First-principles data

The (100) surface of KLiZnS2 (I-4m2) (5.9 Å film) was studied in MS2, where its E_vac − E_VBM equals 4.57 eV.
Within WC, ordered CdSe0.75Te0.25 (Pmm2) is found to have a mean atomic volume of 29.8 Å³/atom.
A (001)-oriented surface of tetragonal CuZr2 (16.6 Å thick film) was studied in r2SCAN, where its calculated energy band gap equals 0.00 eV. In the lab, bulk CuZr2 (I4/mmm) shows a band gap of 0 eV (a metal, no gap).
Within r2SCAN, MoW2O9 (P-3m1) (remark: doubtful) is found to have an average electron effective mass of 0.25 m0.
A neutral Ta-on-Al antisite (site 1 of 6) in Ti2TaNbAl12 (Pmmm) (32-atom cell) was studied in PBEsol, where its D(E) averaged from about 0.4 eV below to about 0.4 eV above EF equals 0.328 states/eV per atom.
Within PET-OMat-S (machine-learned potential), a (110)-oriented surface of VNiSi (F-43m) (5.7 Å thick film) is found to have a surface formation energy of 2.08 J/m².
Within PBEsol, Si2CGe (Pm) is found to have an a-axis length of 5.771 Å, a unit cell dimension b of 3.461 Å and a cell parameter along the c axis of 6.132 Å.
Within r2SCAN+D3(BJ), Se-site Bi (Bi_Se) (site 4 of 4) in NbWMo2Se8 (P-6m2) (1 out of 24) is found to have a D(E) averaged from about 0.4 eV below to about 0.4 eV above EF of 0.362 states/eV per atom.
L12 ScPt3 (Pm-3m) was studied in r2SCAN (remark: doubtful), where its D(E) averaged from about 0.4 eV below to about 0.4 eV above EF equals 0.603 states/eV per atom.
An ultrathin sheet of ordered W0.5Mo0.5Se2 (Pmma) (1-layer-thick film) was studied in rev-vdW-DF2, where its E_vac − E_VBM equals 5.43 eV.
CdSnAsP (I212121) was studied in LDA, where its mixing energy relative to CdSnAs2 and CdSnP2 in the I-42d structure equals 2.786 meV atom⁻¹.
Pb substituting for Ga in a sheet of InGaSe2 (1 in 9) was studied in PBE (remark: doubtful), where its cell spin magnetic moment equals 0.497 μB and its highest spin magnetic moment among all atomic sites equals 0.098 μB.
Within PBE+D4, the (10-10) surface of wurtzite CdSe (P63mc) (14.9 Å film) is found to have an E_vac − E_VBM of 5.66 eV. When CdSe (P63mc) is measured, the ionisation energy is 6.62 eV (photoemission).
A sheet of InGaSSe was studied in PBE, where its a-axis length equals 3.865 Å and its thickness d from the bottommost to the topmost atom equals 5.018 Å.
KPb2 (Fd-3m) was studied in PBEsol (remark: doubtful: the k-mesh, or the interpolation on it, may be too coarse), where its E_form equals -0.21 eV atom⁻¹.
A (001)-oriented surface of C11b molybdenum disilicide (15.7 Å thick film) was studied in LDA (remark: doubtful: it includes the strain energy of another functional's geometry), where its surface formation energy equals 2.73 J/m².